Within GGA-PBE, cesium potassium chloride (Cs3K2Cl5) in #123 is found to have a formation energy from the elements of -1.94 eV atom⁻¹.

ScLuYLaO6 in #146 was studied in PW91 (remark: doubtful: it includes the strain energy of another functional's geometry), where its formation energy from the elements equals -3.54 eV atom⁻¹.

Ba2CaPbO in P4/mmm was studied in SevenNet-l3i5 (machine-learned potential), where its formation energy from the elements equals -1.39 eV atom⁻¹.

Within SCAN, Al2Ga4P3Sb2As in #8 (remark: doubtful: it includes the strain energy of another functional's geometry) is found to have a formation energy from the elements of -0.36 eV atom⁻¹.

PtRuGeSi in #4 was studied in PET-OMat-S (machine-learned potential), where its formation energy from the elements equals -0.40 eV atom⁻¹.

Within LDA, indium gallium magnesium oxide (InGaMgO4) in #160 is found to have a formation energy from the elements of -2.34 eV atom⁻¹.

tetragonal γ-lithium metaaluminate was studied in MACE-MPA-0 (machine-learned potential), where its formation energy from the elements equals -2.87 eV atom⁻¹. When it is measured, the formation enthalpy is -1190 kJ/mol, or -3.08 eV/atom (298 K, Kubaschewski's thermochemical tables).

A sheet of In2Te5 in Cmc21 (1 layer) was studied in PBEsol+D3 (remark: doubtful: it includes the strain energy of another functional's geometry), where its formation energy from the elements equals -0.06 eV atom⁻¹.

tantalum niobium telluride (TaNbTe8) in #89 was studied in GGA-PBE, where its formation energy from the elements equals -0.27 eV atom⁻¹.

Within MACE-MPA-0 (machine-learned potential), HfSnGeSiO8 in Imm2 is found to have a formation energy from the elements of -2.42 eV atom⁻¹.

Within LAK, K2PO3F in Pnma (remark: doubtful: it includes the strain energy of another functional's geometry) is found to have a formation energy from the elements of -2.67 eV atom⁻¹.

Within SevenNet-0 (machine-learned potential), monoclinic LiYO2 in P21/c is found to have a formation energy from the elements of -2.94 eV atom⁻¹.

Within PBE+D3(BJ), a sheet of 1T-PtSe2 in P-3m1 (1 layer) is found to have a formation energy from the elements of -0.22 eV atom⁻¹.

Within r²SCAN, In5P3As2 in #8 (remark: doubtful: it includes the strain energy of another functional's geometry) is found to have a formation energy from the elements of -0.37 eV atom⁻¹.

WMoS4 in C2/m was studied in PET-OMat-S (machine-learned potential) (remark: doubtful: it includes the strain energy of another functional's geometry), where its formation energy from the elements equals -0.83 eV atom⁻¹.

Ga3Al2Sb5 in Imm2 was studied in GGA-PBE, where its formation energy from the elements equals -0.16 eV atom⁻¹.